First-principles data

compound, symmetry, system, method, result, expt.
PdFe, "R-3m, rhombohedral", "Mn substituting for Fe, dopant: Mn, 12.5%", DFT (PBE), unit-cell parameter a 2.734 Å; unit-cell edge length c 13.04 Å; ⟨d⟩ from the doped site to its 12 NNs 2.716 Å; volume change per atom 1.024 %, -
BaCdSbF, "P4/nmm, tetragonal", -, DFT (PBE), unit-cell parameter a 4.637 Å; unit-cell edge length c 9.942 Å; volumetric mass density 6.068 g/cm³; average nearest-neighbour interatomic distance 2.835 Å; min. internuclear distance 2.714 Å, "a = 4.579, c = 9.74 Å (200 K, diffraction)"
TiMoS2Se2, "P3m1, trigonal", -, PBE+D3(BJ), unit-cell parameter a 3.284 Å; unit-cell edge length c 24.49 Å, -
InGaN2, "P3m1, trigonal", -, DFT-LDA, unit-cell parameter a 3.319 Å; unit-cell edge length c 5.449 Å; volumetric mass density 6.792 g/cm³; average nearest-neighbour interatomic distance 1.975 Å; min. internuclear distance 1.908 Å, -
Pb4SnSe2Te3, "Cm, monoclinic", -, r2SCAN meta-GGA, unit-cell parameter a 7.787 Å; unit cell dimension b 4.496 Å; unit-cell edge length c 18.54 Å, -
GaAlN2, "P3m1, trigonal", "Mg substituting for Al, site fraction 1/9", DFT (PBEsol), unit-cell parameter a 3.162 Å; unit-cell edge length c 5.102 Å; ⟨d⟩ from the doped site to its 4 NNs 2.046 Å; volume change per atom 1.179 %, -
In3AlO6, R3, "Hg substituting for In (site 3 of 3), 1 in 12", r2SCAN meta-GGA, unit-cell parameter a 5.345 Å; unit-cell edge length c 14.13 Å; ⟨d⟩ from the doped site to its 6 NNs 2.333 Å; volume change per atom 0.750 %, -
AgCuAl2O4, "P-6m2, hexagonal", "H substituting for O (next to 3 Al and 1 Cu), site fraction 1/16", DFT (PBE), unit-cell parameter a 2.901 Å; unit-cell edge length c 12.10 Å; ⟨d⟩ from the doped site to its 4 NNs 2.017 Å; volume change per atom 1.838 %, -